First-principles data

## PdPtSe4 (C2/m)
r2SCAN+rVV10 results
V/N: 20 A^3/atom

## orthorhombic Ta$_3$VRu$_2$ (#65)
r2SCAN+rVV10 results
frequency ν$_{NQR}$ of the highest ⁵¹V NQR transition: 1.18 MHz

## triclinic Ra$_3$Ga$_3$NbSi$_2$O$_{14}$ (#1)
r²SCAN results
ΔE$_f$: -2.8 eV atom⁻¹

## tetragonal CaCoC (#131)
r²SCAN results
highest magnetic moment on any atom: 1.66 μB
saturation magnetization: 0.00 T
magnitude of the spin polarisation P at the Fermi energy: 0.0 %
energy of the lowest non-ferromagnetic order relative to the ferromagnetic state: -131 meV per magnetic atom

## monoclinic Rb$_2$W$_2$O$_7$ (rubidium ditungstate) (#14)
r²SCAN results
net magnetization: 0.0 μB/atom

## Li2PdH2 (I4/mmm)
phonons alone in r2SCAN, at 300 K results
electron mean free path λ at 300 K (r2SCAN): 38.5 nm

## orthorhombic Li$_3$GaGeO$_5$ (#33)
r²SCAN results
D$_{calc}$: 3.81 g cm⁻³
E$_{hull}$ (compound itself excluded from the hull): -5 meV/atom
cohesive energy: 4.74 eV atom⁻¹

## monoclinic Ta$_3$MoNi$_4$Si$_4$ (#6)
r²SCAN results
V/N: 13 A^3/atom

## tetragonal Ba$_2$AuInO$_5$ (#123)
r2SCAN+rVV10 results
V/N: 16 A^3/atom

## orthorhombic ScTa$_2$O$_2$N$_3$ (#63)
r²SCAN results
net magnetization: 0.0 μB/atom

## monoclinic ZrCl$_4$ (zirconium tetrachloride) (#14)
r2SCAN+rVV10 results
V/N: 26 A^3/atom
experiment: ZrCl4 (P2/c): volume 27.82 Å³/atom (diffraction)

## LiSnP (P63mc)
r2SCAN, of the electrons alone, at long wavelengths results
refraction index: 3.260
linear birefringence: 0.426